Within PBEsol, Si2CGe (Pm) (+0.8% [001] uniaxial strain) is found to have a mean density of states in a window of roughly ±0.2 eV centred on E_F of 0.088 states/eV per atom.

V2SSeTe2 (P3m1) was studied in PBE+D3(BJ), where its mean density of states in a window of roughly ±0.2 eV centred on E_F equals 0.716 states/eV per atom, its spin polarisation near the Fermi level equals -35.15 % and its largest local magnetic moment (spin contribution) equals 0.843 μB.

Within LDA, HgCs2Br4 (P21) is found to have an atomic volume of 36.3 A^3/atom. Experiment gives HgCs2Br4 (Pnma) a volume of 40.61 Å³/atom (295 K, diffraction).

Within PBEsol, ScLuO3 (R3m) is found to have a bulk elastic modulus of 170 GPa.

Within PBE, FeCdTe2 (P-4m2) (under biaxial strain of +3% in the (001) plane) is found to have an atomic volume of 32.0 A^3/atom.

Within SevenNet-0 (machine-learned potential), Cu2CdZnF8 (Cmme) is found to have an atomic volume of 12.0 A^3/atom.

Within PBE+D3(BJ), AgAuF4 (I4/mcm) is found to have a theoretical minimum direct energy gap of 1.018 eV.

AlLiO2 (R3m) was studied in rigid-ion Morse (force field), where its ΔE relative to P3m1 equals -150.8 meV per atom.